We ran r2SCAN meta-GGA on MgGa2SiAs4 (I-42m) (remark: without LO-TO splitting) and found that its maximum zone-center phonon frequency (no LO-TO splitting) is 384 cm-1. We ran SevenNet-l3i5 (machine-learned potential) on ZnSiSe3 (R-3) (remark: without LO-TO splitting) and found that its maximum zone-center phonon frequency (no LO-TO splitting) is 333 cm-1. When beta-V2N (P-31m) is calculated with HSE06 hybrid DFT, the density of states N(E) averaged over approximately E_F ± 0.2 eV is 0.339 states/eV per atom. When CsTlO2 (R-3m) (-0.75% (0001) biaxial strain) is calculated with r2SCAN meta-GGA, the length of lattice vector a is 3.525 Å, the c-axis lattice parameter is 20.21 Å, the density is 8.461 g/cm^3, the average nearest-neighbor distance is 2.507 Å, the minimum distance from Tl to its nearest neighbors is 2.342 Å and the maximum distance from Tl to its first-shell neighbors is 2.342 Å. Experimentally, unstrained CsTlO2 (α-NaFeO2 type, R-3m) has a = 3.39, c = 20.8 Å. We ran r2SCAN meta-GGA on LiZnPO4 (I-4) (+0.5% uniaxial strain along [100]) (remark: without LO-TO splitting) and found that its maximum zone-center phonon frequency (no LO-TO splitting) is 1026 cm-1. We ran r²SCAN-L on Zr3B4 (Immm) and found that its volume is 12.1 Å³ per atom. We ran HISS on AgHg2InSe4 (I-42m) (-1% (001) biaxial strain) and found that its volume is 28.1 Å³ per atom. When AgCuTl2S4 (I-42m) ((001) in-plane biaxial strain of +3.6%, no out-of-plane cell relaxation) is calculated with r2SCAN meta-GGA, the lowest optical-branch frequency at the BZ center (negative for an imaginary mode) is 46.27 cm-1. We ran HISS on ScAuCo4 (F-43m) and found that its calculated E_gap is 0.00 eV. When HfRh2Zn (Fm-3m) is calculated with DFT (PBEsol), the density of states N(E) averaged over approximately E_F ± 0.2 eV is 0.208 states/eV per atom, the mean carrier speed at the Fermi energy is 4.585 10⁵ m/s, the direction-averaged ω_p is 2.909 eV and the ⟨ρλ⟩ (orientational average) is 35.29 10⁻¹⁶ Ω m². When Mo4Si2CN (P-3m1) is calculated with r²SCAN-L, the volume is 12.7 Å³ per atom. When MgGe2O5 (Cmcm) is calculated with DFT-LDA, the effective mass of electrons is 0.30 m_e. When MgHfPtZn (F-43m) (-1.5% (001) biaxial strain) is calculated with HSE12s, the density of states N(E) averaged over approximately E_F ± 0.2 eV is 0.361 states/eV per atom, the mean carrier speed at the Fermi energy is 5.036 10⁵ m/s, the ΔE vs. the undeformed cell is 2.874 meV atom⁻¹ and the average of the two in-plane principal stresses (tension taken as positive) is -1.827 GPa. When Cd2HgBeS4 (R3m) is calculated with DFT (PBEsol), the harmonic mean of the directional hole effective masses is 0.323 m_e. We ran HSE06 hybrid DFT on BaYAu2 (P4/mmm) (on the lattice of BaCaAu2) and found that its calculated E_gap is 0.00 eV. We ran HSE06+D3(BJ) on InS (F-43m) (remark: doubtful: it includes the strain energy of another functional's geometry) and found that its E_form is -0.24 eV/atom. As measured, InS (Pnnm) has a formation enthalpy of -33 kcal/mol, or -0.716 eV/atom (298 K). We ran HSE06 hybrid DFT on Ni4SnSiO8 (F-43m) (2 GPa) and found that its length of lattice vector a is 8.279 Å, its density is 5.964 g/cm^3, its average nearest-neighbor distance is 1.857 Å, its minimum distance from Ni to its nearest neighbors is 2.001 Å, its maximum distance from Ni to its first-shell neighbors is 2.137 Å and its volume change is -1.005 %. When MoNb6In (Pm-3) is calculated with DFT (PBEsol) (remark: doubtful), the density of states N(E) averaged over approximately E_F ± 0.2 eV is 0.737 states/eV per atom. We ran r2SCAN meta-GGA on Hf3RhCu2 (P4/mmm) and found that its length of lattice vector a is 3.271 Å, its c-axis lattice parameter is 9.461 Å, its density is 12.56 g/cm^3 and its average nearest-neighbor distance is 2.794 Å. We ran SOGGA on CaHfN2 (R-3m) and found that its volume is 15.6 Å³ per atom. When Ti3Ta (Cmcm) is calculated with HSE06 hybrid DFT, the E_form is 0.06 eV/atom. We ran DFT (PBEsol) on Fr3CsBr4F4 (Amm2) and found that its K_0 is 19 GPa. When La2YScO6 (P1) is calculated with DFT-LDA (remark: doubtful), the harmonic mean of the directional hole effective masses is 3.411 m_e. We ran AM05+U on Cu2NiSiO4 (P2/m) (uniaxial [001] strain of +0.8%) and found that its calculated E_gap is 1.97 eV. We ran r2SCAN meta-GGA on D019 Ni3Sn (uniaxial [1-100] strain of -2.4%) and found that its volume is 12.4 Å³ per atom. Experimentally, unstrained Ni3Sn (P63/mmc) has a volume of 12.89 Å³/atom (diffraction). We ran DFT (PBEsol) on Cd2I3Cl3 (C2) (remark: without LO-TO splitting) and found that its maximum zone-center phonon frequency (no LO-TO splitting) is 260 cm-1. We ran HSE12+SOC on Li2YO6I (R-3) (12 GPa) and found that its calculated E_gap is 5.95 eV. We ran DFT (PBEsol) on CaPdGeSi2 (I4mm) and found that its density of states N(E) averaged over approximately E_F ± 0.2 eV is 0.292 states/eV per atom, its G_VRH is 32.78 GPa, its E_Hill is 88.15 GPa, its C11 is 121.8 GPa, its C12 is 73.49 GPa and its C13 is 79.36 GPa. When PbCaF4 (I41/amd) is calculated with r2SCAN meta-GGA (remark: without LO-TO splitting), the maximum zone-center phonon frequency (no LO-TO splitting) is 362 cm-1. We ran MACE-MPA-0 (machine-learned potential) on Rh2Zn4GeSi (P-6m2) and found that its C44 is 43.01 GPa, its Poisson's ratio (Voigt–Reuss–Hill average) is 0.350, its v_L (polycrystal) is 4.927 km s⁻¹, its transverse acoustic velocity v_T in polycrystalline form is 2.368 km s⁻¹ and its θ_D from the mean sound velocity is 319.8 K. We ran HSE03 on Gd2B (R-3m) and found that its calculated E_gap is 0.00 eV. When LiCaRuGa3 (R3m) is calculated with HISS+SOC, the calculated E_gap is 0.00 eV.